Simulation summary

ordered Hg0.4Zn0.6S0.2Se0.8 [R3m], +1.2% (11-20) biaxial strain by vdW-DF-C09 -> cell volume per atom 24 Å^3/atom
ordered Sc0.75In0.25N [I4/mmm], at 3 GPa by PET-OMat-S (machine-learned potential) -> cell volume per atom 12 Å^3/atom
WAs2 [C2/m], +2.4% (010) biaxial strain by HSE06 hybrid DFT -> cell volume per atom 17 Å^3/atom
CoPt2Cu [Pmmm] by EAM (force field) -> cell volume per atom 13 Å^3/atom
La4N3 [I4/mmm] by DFT-LDA -> cell volume per atom 20 Å^3/atom
SrGe2 [I41/amd] by SevenNet-0 (machine-learned potential) -> cell volume per atom 26 Å^3/atom; vs expt.: SrGe2 (P-3m1): volume 25.11 Å³/atom (diffraction)
Pb4SnTe5 [Immm] by r2SCAN meta-GGA -> cell volume per atom 34 Å^3/atom
AgAl7 [P4/mmm] by HSE06 hybrid DFT -> cell volume per atom 17 Å^3/atom
Ti2TaC3 [P-3m1] by PET-OMat-S (machine-learned potential) -> cell volume per atom 11 Å^3/atom
Mg2CdTe3 [Cc] by r2SCAN meta-GGA -> cell volume per atom 34 Å^3/atom
coloradoite (HgTe), at 1 GPa by r2SCAN meta-GGA -> cell volume per atom 35 Å^3/atom; vs expt.: HgTe (F-43m) at ambient pressure: volume 33.70 Å³/atom (diffraction)
Cr2Ru5Ir [I4/mmm] by DFT (PBEsol) (remark: not the ground state; doubtful) -> cell volume per atom 13 Å^3/atom
TaSiP2 [Amm2] by rVV10 -> cell volume per atom 16 Å^3/atom
chalcopyrite ZnSiN2, -1% (110) biaxial strain by HISS -> cell volume per atom 10 Å^3/atom
RbAgZnO2 [I4mm] by SevenNet-l3i5 (machine-learned potential) -> cell volume per atom 19 Å^3/atom
RbKCsRhH6 [P3m1] by PET-OMAD-S (machine-learned potential) -> cell volume per atom 22 Å^3/atom
SrO4Br2 [Ccce] by BLYP+D3(BJ) -> cell volume per atom 17 Å^3/atom
SrMg2H6 [P-31m] by DFT-LDA -> cell volume per atom 12 Å^3/atom
Sr2CdAu [Amm2] by r2SCAN meta-GGA -> cell volume per atom 32 Å^3/atom
TaRu2Ge [Fm-3m] by DFT (PBEsol) -> cell volume per atom 14 Å^3/atom
ordered ZnS0.4Se0.2Te0.4 [R3m] by r2SCAN+D3(BJ)-ATM -> cell volume per atom 23 Å^3/atom
Li2PbS3 [Imm2] by r2SCAN meta-GGA -> cell volume per atom 23 Å^3/atom
NbRuBi [F-43m] by r2SCANh -> cell volume per atom 20 Å^3/atom
ZrNiSi [C2/m] by SevenNet-0 (machine-learned potential) -> cell volume per atom 15 Å^3/atom